r2SCAN meta-GGA gives Zn$_8$S$_5$Se$_2$Te (P3m1, No. 156) (-1.5% biaxial strain in the (0001) plane) a median energy of optical transitions of 6.267 eV, an energy relative to the unstrained structure of 4.670 meV per atom and a half-trace of the in-plane stress tensor (compression negative) of -2.304 GPa.

MVS gives NiCoSn$_4$ (I422, No. 97) a calculated bandgap of 0.00 eV.

PBEsol+DMFT predicts that Sr$_2$CuPd$_3$P$_4$ (P$\bar{4}$m2, No. 115) has a largest persistent d-electron local moment in the paramagnet of 0.026 Bohr magnetons, a largest instantaneous d-electron local moment of 0.796 Bohr magnetons and a quasiparticle mass enhancement of 1.016.

r2SCAN+rVV10 gives La$_5$Si$_2$O$_{12}$ (C2/m, No. 12) a formation enthalpy of -3.36 eV per atom.

Experiment gives BaZnO2 (P3121) a volume of 17.00 Å³/atom (diffraction). PBEsol+D3(BJ) gives barium zincate (P4/nmm, No. 129) an average volume per atom of 14.5 Å3/atom.

r2SCAN meta-GGA gives tungsten diselenide (P$\bar{6}$m2, No. 187) an electron effective mass of 0.54 mₑ.

SCAN+rVV10 gives SiGe$_4$C$_3$ (I$\bar{4}$2m, No. 121) (+4.5% biaxial strain in the (100) plane, other dimensions held) an energy relative to the unstrained structure of 56.73 meV per atom and a half-trace of the in-plane stress tensor (compression negative) of 12.90 GPa.

PBEsol+SOC predicts that CoLa$_2$C$_2$ (I4/mmm, No. 139) has a density of states within about 0.2 eV of the Fermi energy of 0.798 states/eV per atom, a largest local magnetic moment (spin contribution) of 0.310 Bohr magnetons and a largest orbital moment magnitude on any atom of 0.010 Bohr magnetons.

r2SCAN meta-GGA gives Ni$_5$CuIn$_4$ (P4/mmm, No. 123) a crystal density of 9.486 g/cc, a nearest-neighbor distance averaged over all atoms of 2.626 angstrom, a unit-cell edge length a of 3.083 angstrom, a c of 15.03 angstrom and an average distance from the In site to its first coordination shell of 2.783 angstrom.

DFT (PBEsol) predicts that TaNbInGe (P-3m1) has a formation enthalpy of 0.11 eV per atom.

HSE06 hybrid DFT gives V$_2$RhPd (P4/mmm, No. 123) a lowest ω$_{opt}$(Γ) (< 0 if imaginary) of 99.44 cm^-1.

Experimentally, AmO2 (Fm-3m) has a volume of 12.95 Å³/atom (diffraction). r2SCAN meta-GGA predicts that americium dioxide (I4$_1$/amd, No. 141) has an average volume per atom of 17.0 Å3/atom.

r2SCAN meta-GGA predicts that Pb$_2$Sn$_2$MgS$_5$ (R3m, No. 160) (at 2 GPa) has a density of states within about 0.2 eV of the Fermi energy of 0.016 states/eV per atom.

r2SCAN meta-GGA predicts that GaSeO (P1, No. 1) has a formation enthalpy of -1.12 eV per atom.

HISS predicts that Fe2Co2Pt5Au3 (Cm) has a density of states within about 0.4 eV of the Fermi energy of 0.244 states/eV per atom, a spin polarization near E$_F$ of -12.37 % and a largest local magnetic moment (spin contribution) of 3.523 Bohr magnetons.

DFT (PBEsol) predicts that TiAg$_5$ (P4/mmm, No. 123) has a formation enthalpy of 0.02 eV per atom.

DFT (PBEsol) gives lithium barium orthosilicate (I$\bar{4}$2m, No. 121) (on the lattice of Li2BaGeO4) a Debye characteristic temperature from elastic data of 401.6 K.

In the lab, CaPb3 (Pm-3m) shows a volume of 29.25 Å³/atom (diffraction). PET-OMat-S (machine-learned potential) gives CaPb$_3$ (Pm$\bar{3}$m, No. 221) an average volume per atom of 30.6 Å3/atom.

r2SCAN meta-GGA gives Co$_5$PdGe$_3$ (Amm2, No. 38) a density of states within about 0.2 eV of the Fermi energy of 0.389 states/eV per atom, a spin polarization near E$_F$ of -35.70 % and a largest local magnetic moment (spin contribution) of 1.433 Bohr magnetons.

HSE06 hybrid DFT predicts that Rb2TaNbO6 (Imm2) has a calculated bandgap of 3.85 eV.

DFT-LDA predicts that NaTlBr$_2$Cl$_2$ (Cm, No. 8) (remark: doubtful) has a m$_h$* (harmonic average over directions) of 1.697 mₑ.

r2SCAN meta-GGA predicts that MgHg$_5$S$_2$Te$_4$ (P3m1, No. 156) has an elastic stiffness coefficient c$_{44}$ of 11.27 GPa, a VRH Poisson's ratio of 0.360, a longitudinal wave velocity of the polycrystalline aggregate of 2.957 km s⁻¹, an aggregate shear-wave velocity V$_S$ of 1.383 km s⁻¹ and a Debye characteristic temperature from elastic data of 146.1 K.

PET-OMAD-S (machine-learned potential) gives La$_3$In$_3$ZrTe$_8$ (R$\bar{3}$m, No. 166) an elastic stiffness coefficient c$_{44}$ of 23.45 GPa, a VRH Poisson's ratio of 0.268, a longitudinal wave velocity of the polycrystalline aggregate of 2.651 km s⁻¹, an aggregate shear-wave velocity V$_S$ of 1.492 km s⁻¹ and a Debye characteristic temperature from elastic data of 150.6 K.

r2SCAN meta-GGA predicts that CoPtNi2Si4 (Pm) has a formation enthalpy of -0.53 eV per atom.